EAM (force field) gives FeCoNi2 (Pmma) (+1.6% biaxial strain in the (001) plane) a volume of 11.4 Å^3/atom. DFT-PBEsol predicts that TiCoAgAl (P4mm) has a B0 of 145 GPa. DFT-PBEsol gives YScN2 (P4/mmm) a lattice parameter a of 3.314 Å, a c of 4.673 Å, a density ρ of 5.238 g/cm3 and a mean distance to the closest neighbouring atom of 2.337 Å. When PbS0.5Se0.5 (alloy, Fm-3m) is measured, the band gap is 0.33 eV (300 K). LAK gives Pb2SSe (P-1) (P-1 order) a calculated band gap Eg of 0.77 eV. PBE+U predicts that titanium orthosilicate (F-43m) (started as F-43m) has a frequency of the lowest Γ-point optical mode (negative values denote imaginary frequencies) of -47.95 cm-1. DFT (LDA) predicts that FeBiCl (Pmn2_1) has a calculated band gap Eg of 0.00 eV. DFT (LDA) gives Al2S2Se (P-3m1) (remark: doubtful: the gap is so narrow that the bands may be inverted) an effective mass of electrons of 0.21 mₑ. PBE+D3(BJ) gives W3MoS8 (Imm2) (+2.25% biaxial strain in the (010) plane) a volume of 18.0 Å^3/atom. In the lab, NbN (phase not stated) shows a band gap of 0 eV (a metal, no gap). DFT-HSE06 predicts that niobium(III) nitride (P6_3mc) has a calculated band gap Eg of 0.00 eV. revPBE predicts that zirconium orthogermanate (P-4m2) has an enthalpy of formation of -2.11 eV atom⁻¹. DFT-PBE gives HgZn2Sn (F-43m) (at 3 GPa) (remark: doubtful) a DOS near EF (about ±0.2 eV) of 0.354 states/eV per atom. HSE06@PBE predicts that a sheet of GST-124 (+3% biaxial strain in its plane) (remark: doubtful) has an ionization energy of 5.50 eV. In the lab, CaFeO3 (Pnma) shows an ordered moment of 3.5 μB (for Fe, the larger of two Fe moments, in a spiral model, at 15 K, by neutron diffraction, on a powder). PW91 gives cubic perovskite calcium ferrate(IV) a DOS near EF (about ±0.2 eV) of 0.208 states/eV per atom, a spin polarization near the Fermi level of -29.67 % and a highest spin moment of any atom of 2.800 μB. WC predicts that CdHgSe2 (P-4m2) (+1% biaxial strain in the (001) plane, other dimensions held) (remark: without LO-TO splitting) has a highest optical phonon frequency at Γ of 180 cm-1. DFT-PBE predicts that Si5C3Ge2 (I-4m2) (+1.6% biaxial strain in the (001) plane) has a DOS near EF (about ±0.2 eV) of 0.195 states/eV per atom. DFT-r2SCAN gives WTi3Si3Ge (Pm) a DOS near EF (about ±0.2 eV) of 0.450 states/eV per atom.